Simulation summary

Within DFT (r2SCAN), magnesium metagermanate (#155) (in the MgSnO$_3$ lattice) is found to have a calculated smallest direct gap of 2.435 eV. In experiments on unstrained MgGeO3 (Pbca), the optical gap is 5.68 eV (polycrystal, 295 K, diffuse reflectance).